Crystal	Symmetry	Case	Theory	Cell volume per atom [Å³ per atom]	measured
hexagonal Si2Y	-	+1.2% uniaxial strain along [1-100]	r²SCAN+rVV10	18.9	unstrained Si2Y (P6/mmm): volume 17.53 Å³/atom (diffraction)
face-centered cubic Sr	-	-	PET-OMAD-S (machine-learned potential)	52.0	volume 56.32 Å³/atom (diffraction)
C4NbTiW2	Cmm2	-	PET-OMat-S (machine-learned potential)	10.9	-
CuO	P42/mmc	+3% biaxial strain in the (100) plane	DFT (r2SCAN)	11.1	unstrained CuO (C2/c): volume 10.13 Å³/atom (diffraction)
PbSSeSn	R3m	at 2 GPa	N12	25.5	-
MoPtZn	P4mm	-	DFT (r2SCAN)	14.7	-
O2Pd	P63mc	+1% biaxial strain in the (0001) plane	r²SCAN+D3(BJ)	11.4	-
Fe3O5Sr2	Cmmm	-	DFT (r2SCAN)	13.7	-
Ag5Pd	P-62m	-	DFT-PBEsol	16.3	-
Cd3MgS3Se	Cm	-	PET-OMAD-S (machine-learned potential)	25.0	-
C3Cr2Ta2	C2/m	+2% biaxial strain in the (010) plane	DFT-PBEsol	11.0	-
AgCuGe2Sr	I-4m2	-	DFT (r2SCAN)	20.0	-
Ta2W5	R-3m	-	OFR2	16.2	-
O2W	Fm-3m	+0.5% biaxial strain in the (001) plane	PET-MAD-S 1.6 (machine-learned potential)	9.7	unstrained O2W (P21/c): volume 11.09 Å³/atom (diffraction)
Pb2Ru	I4/mcm	at 4.5 GPa	DFT (r2SCAN)	21.0	-
Ba2RuCuN	P4/mmm	-	MACE-MPA-0 (machine-learned potential)	26.3	-
AuIn8Ni3	Pm-3m	-	PET-OMAD-S (machine-learned potential)	20.2	-
MgN2Ti	R-3m	+3% biaxial strain in the (0001) plane	PET-OMAD-S (machine-learned potential)	10.2	-
TiInSi	Cmcm	-	DFT (r2SCAN)	17.4	-
AgAuCl6	R-3	-	HISS	24.9	-
NiTi2W	P4/mmm	-	OFR2	14.5	-
Fe2MnNi	P4/mmm	at 2.5 GPa	hybrid DFT (HSE06)	12.8	-
Cu2Ir	P-62m	-	hybrid DFT (HSE06)	13.2	-
Al2As3B	P3m1	-0.5% uniaxial strain along [0001]	MS2	19.8	-